{"compound": "rubidium lanthanum oxide RbLaO2", "space_group": "R-3m", "experiment": "volume = 19.82 Å³/atom (diffraction)", "method": "LDA", "volume [Å³ per atom]": 18.7}
{"compound": "scandium indium aluminum nitride ScInAlN3", "space_group": "P3m1", "system": "under biaxial strain of +2% in the (0001) plane, other dimensions fixed", "method": "PET-OMat-S (machine-learned potential)", "energy relative to the unstrained cell [meV/atom]": 12.63, "mean in-plane stress, positive in tension [GPa]": 8.939}